2-manganese tetraphosphide; HSE06+D3; mean atomic volume 13.7 Å³/atom [expt.: volume 14.61 Å³/atom (diffraction)]
hcp Zn (P63/mmc); SCAN; unit-cell edge length a 2.575 Å; lattice constant c 4.952 Å [expt.: a = 2.664, c = 4.945 Å (hcp)]
LiIn (Fd-3m); HSEsol; elastic constant C33 55.1 GPa; elastic constant C44 42.0 GPa; elastic constant C66 42.0 GPa [expt.: C44 26.36 GPa (single crystal, 293 K, ultrasonic)]
tetragonal Ba2Cu3O4Cl2 (#139); revPBE+D3; formation enthalpy -1.45 eV per atom
Ti2Ga (P63/mmc); r²SCAN; unit-cell edge length a 4.519 Å; lattice constant c 5.467 Å [expt.: a = 4.51, c = 5.5 Å (Ni2In type, approximate composition, X-ray diffraction)]
Tl2Te3 (Cc); MS2; mean atomic volume 34.1 Å³/atom [expt.: volume 32.91 Å³/atom (diffraction)]
CrB-type niobium monoboride (#63); HSEsol; formation enthalpy -0.96 eV per atom
Ruddlesden-Popper Ba2ZrS4, based on the r²SCAN-rVV10 crystal structure; DD-RSH-CAM with spin-orbit coupling; calculated smallest valence-to-conduction band separation at the same k-point 1.87 eV
kesterite-type CZGeSe; PBE0; formation enthalpy -0.51 eV per atom
monoclinic Ca4GdO(BO3)3 (calcium gadolinium oxoborate) (#8); RPBE; elastic constant C33 141 GPa; elastic constant C44 29.8 GPa; elastic constant C66 46.2 GPa
monoclinic NaVSi2O6 (#15); optB88-vdW, Reuss's bound, as under hydrostatic pressure; B0 111 GPa [expt.: bulk modulus 114.7 GPa (single crystal, single-crystal XRD in diamond-anvil cell to 11 GPa)]
hexagonal intermetallic BaSn5 (#191); SCAN; formation enthalpy -0.34 eV per atom
tetragonal magnesium dihydride, r2SCAN-optimized structure; LC-ωPBE; calculated smallest valence-to-conduction band separation at the same k-point 10.98 eV
trigonal manganese zinc arsenide Mn2ZnAs2 (#164); r²SCAN+D4; local spin moment on Mn 3.96 μ_B
monoclinic potassium ytterbium double tungstate; rev-vdW-DF2; local spin moment on Yb 0.82 μ_B
orthorhombic CaGa2O4 (monocalcium gallate) (#33); BLYP; unit-cell edge length a 10.521 Å; b 7.952 Å; lattice constant c 9.371 Å [expt.: a = 10.189, b = 7.725, c = 9.032 Å (diffraction, on the paper's own axes)]
orthorhombic EuCdGeS4 (#40); r²SCAN+D4; mean atomic volume 23.6 Å³/atom
CuSiO3·H2O (R-3); r²SCANh; B0 102 GPa
rhombohedral Ca2N (calcium subnitride) (#166); BEEF-vdW; unit-cell edge length a 3.617 Å; lattice constant c 19.267 Å [expt.: a = 3.638 Å (anti-CdCl2 type)]
argyrodite-type Ag7AsS6; revPBE; mean atomic volume 22.6 Å³/atom [expt.: volume 20.52 Å³/atom (diffraction)]
MnP-type iridium monosilicide (#62); revPBE+D3; unit-cell edge length a 5.525 Å; b 3.155 Å; lattice constant c 6.286 Å [expt.: a = 5.546 Å (powder, on the paper's own axes)]
hexagonal Ti2CS (#194); vdW-DF-cx; mean atomic volume 12.2 Å³/atom [expt.: volume 12.49 Å³/atom (diffraction)]
KTaO3 (Pm-3m); HSEsol; elastic constant C33 494 GPa; elastic constant C44 110 GPa; elastic constant C66 110 GPa [expt.: C44 109 GPa (at room temperature)]
tetragonal Be4B (tetraberyllium boride) (#129); r²SCAN+D4; mean atomic volume 7.8 Å³/atom [expt.: volume 8.00 Å³/atom (diffraction)]
CaTi2O4-type magnesium chromite; optB86b-vdW; B0 194 GPa [expt.: bulk modulus 185.4 GPa (with its pressure derivative fixed at 4, by x-ray diffraction under pressure)]
orthorhombic Cr2SiO4 (chromous orthosilicate) (#70); vdW-DF-cx; local spin moment on Cr 2.61 μ_B
tetragonal ThOSe (thorium oxide selenide) (#129), r2SCAN-optimized structure; HSE06 with spin-orbit coupling; calculated smallest valence-to-conduction band separation at the same k-point 1.36 eV [expt.: band gap 1.65 eV (single crystal, single-crystal optical absorption)]
monoclinic Cs2CO3 (dicesium carbonate) (#14); vdW-DF2; unit-cell edge length a 6.310 Å; b 10.679 Å; lattice constant c 8.007 Å; β 96.42 °
InAs (indium monoarsenide); BEEF-vdW; formation enthalpy -0.23 eV per atom [expt.: formation enthalpy -57.7 kJ/mol (ZnS type, 298 K)]
C15 NbCr2 (Fd-3m); r²SCAN+rVV10; unit-cell edge length a 6.898 Å [expt.: a = 6.971 Å (MgCu2 type)]
tetragonal Li2B4O7 (LB4) (#110); vdW-DF-cx; B0 39 GPa
Mo2N (I41/amd); revPBE+D3; elastic constant C33 437 GPa; elastic constant C44 53.3 GPa; elastic constant C66 162 GPa